- LiZnSnSbO6 [Pnn2]: r2SCAN+rVV10 effective mass of electrons 0.32 mₑ
- Ba24AgN8F23(001) [P1]: DFT (r2SCAN) surface formation energy 0.30 J/m2
- CaPm31N31S [I4mm]: DFT (r2SCAN) crystallographic density D_x 7.74 g cm⁻³
- Au2Ti4N3(0001) [P-3m1]: DFT (r2SCAN) (remark: on (0001), next to Au) activation barrier E_a for dissociative adsorption of H2O(g) calculated with the r2SCAN functional 1.58 eV, H2O dissociation barrier relative to the adsorbed molecule at the r2SCAN level 1.84 eV, transition-state (TS) energy for H2O splitting at the r2SCAN level 1.58 eV, r²SCAN co-adsorption energy of adjacent H2O fragments 1.26 eV
- HgZnGe2O6 [C2/c], Ga_Ge: the study of a defect (r2SCAN, against HSE06's band edges, with one trapped carrier's self-interaction removed) dopant E_form (mid-gap Fermi level) 1.18 eV
- AlZr3Ge2Te3 [P3m1]: r2SCAN+rVV10 volume per atom 25.4 Å^3/atom
- Rb2MgSnSe4 [I-42m]: r2SCAN+rVV10 formation enthalpy -1.18 eV/atom
- Cs2SiF6 [Fm-3m]: r2SCAN+rVV10 volume per atom 18.7 Å^3/atom [expt.: volume = 19.52 Å³/atom (diffraction)]
- Zr10Ni4Pt6In6Sb3Te [P1]: DFT (r2SCAN) rigidity modulus 56 GPa, tensile modulus 147 GPa
- Ca7Sn3O2 [Cmmm]: DFT (r2SCAN) formation enthalpy -1.54 eV/atom
- Sr2ZnO3 [Immm]: r2SCAN+U compression modulus 103 GPa
- Sr7Sc16TeSe32 [P-1]: HSEsol formation enthalpy -1.96 eV/atom